First-principles data

With PBE+D3(BJ), we obtain for WSTe in P-6m2 (+3% strain applied along the [1-100] axis) a volume per atom of 21 Å^3/atom.
Calculations on diamond cubic Si in Fd-3m with CHGNet 0.3.0 (machine-learned potential) yield a volume per atom of 20 Å^3/atom. Experiment gives Si (Fd-3m) a volume of 20.02 Å³/atom (300 K, diffraction).
With PET-OMat-S (machine-learned potential), we obtain for Pt2GeSi in P21/m a volume per atom of 16 Å^3/atom.
With r2SCAN+rVV10, we obtain for HfSnSSe3 in P3m1 a volume per atom of 25 Å^3/atom.
With r²SCAN, we obtain for CsCl-type ZnAg a volume per atom of 16 Å^3/atom. Experimentally, it has a volume of 15.72 Å³/atom (diffraction).
With GGA-PBE, we obtain for tetragonal PbTiO3 ((110) biaxial strain, ε = -2%) a volume per atom of 14 Å^3/atom. Experimentally, unstrained PbTiO3 (P4mm) has a volume of 12.63 Å³/atom (diffraction).
Calculations on CsAlSiO4 in Pnc2 with GGA-PBEsol yield a volume per atom of 17 Å^3/atom. In experiments on CsAlSiO4 (Pna21), the volume is 16.22 Å³/atom (diffraction).
Calculations on cadmium mercury selenide (Cd4HgSe5) in Imm2 with Stillinger-Weber (force field) yield a volume per atom of 28 Å^3/atom.
Calculations on barium titanium tin oxide (Ba3Ti2SnO9) in Cmmm ((001) biaxial strain, ε = -2%) with MACE-MPA-0 (machine-learned potential) yield a volume per atom of 13 Å^3/atom.
Calculations on B2 AuZn (external pressure of 15 GPa) with DFT-LDA yield a volume per atom of 14 Å^3/atom. In the lab, AuZn (Pm-3m) at ambient pressure shows a volume of 15.48 Å³/atom (diffraction).
Calculations on cobalt nickel oxide (CoNiO2) in R-3m (-0.75% strain applied along the [0001] axis) with GGA-PBEsol yield a volume per atom of 9 Å^3/atom.
Calculations on indium gallium antimonide (In3GaSb4) in Cm ((001) biaxial strain, ε = -1%) with GGA-PBE yield a volume per atom of 34 Å^3/atom.